[GGA-PBEsol] WPt4 in I4/m: mean atomic volume = 15.0 Å3/atom
[GGA-PBEsol] LaNiAl in C2/m: mean atomic volume = 20.2 Å3/atom
[SevenNet-l3i5+D3(BJ) (machine-learned potential)] Mg2Cd8S6TeSe3 in Pm, at 2 GPa: mean atomic volume = 25.7 Å3/atom
[PET-OMat-S (machine-learned potential)] BaNiIrSi2 in I-4m2: mean atomic volume = 20.3 Å3/atom
[HSE] monoclinic ZrO2: mean atomic volume = 11.7 Å3/atom; vs experimental value: volume 11.73 Å³/atom (298 K, diffraction)
[MACE-MPA-0 (machine-learned potential)] intermetallic Ru7Co in P-6m2, No. 187: mean atomic volume = 13.6 Å3/atom
[TM] intermetallic Ag5Cu in P4/mmm, No. 123: mean atomic volume = 15.9 Å3/atom
[HSE] Cu2In2Te3S in C2, No. 5, [001] axis strained uniaxially by +0.8%: mean atomic volume = 28.1 Å3/atom